Simulation summary

formula  symmetry  theory  result  experimental value
Cl3CsLi2  I4/mmm  the Bethe-Salpeter equation (on r²SCAN's bands)  binding energy of the lowest singlet exciton by the Bethe-Salpeter equation 0.999 eV; height of the first bright exciton above the lowest singlet 0.000 meV; separation of the lowest singlet from the first that isn't dark 0.000 meV; total oscillator strength of the first bright exciton 12.02 per nm³; best-polarised oscillator strength of the first bright exciton 18.0 per nm³; height of the lowest singlet exciton above the lowest triplet 165.3 meV  -
CaEuSnCl6  P-6  r²SCAN+rVV10  calculated least direct gap 1.04 eV  -
AsCoMn  Pnma  DFT (r2SCAN)  net magnetic moment 1.03 μB/atom  -
Be2Y  Fd-3m  DFT (r2SCAN)  net magnetic moment 0.00 μB/atom  -
Ga2Zr3  P4/mbm  DFT (r2SCAN)  volume 20.0 Å³/atom  volume = 19.94 Å³/atom (diffraction)
PtWN2  P-6m2  DFT (r2SCAN)  net magnetic moment 0.00 μB/atom  -
YAuO2  P63/mmc  hybrid DFT (HSE06)  formation energy -2.33 eV/atom  -
HfAs  Fm-3m  isotropic Eliashberg theory in PBEsol  superconducting temperature by isotropic Eliashberg theory 5.1 K  -
HgAuF5  P-1  optB86b-vdW  density 7.52 g/cm³; energy above competing phases 17 meV/atom  -
ZrSBr  Pmmn  rev-vdW-DF2  volume 24.1 Å³/atom  -
Th2Tl  I4/mcm  DFT (r2SCAN)  formation energy -0.17 eV/atom  -
NTi2Zn MAX phase  -  DFT (r2SCAN)  density 5.55 g/cm³; energy above competing phases 37 meV/atom; states at Fermi level 0.49 per eV per atom  -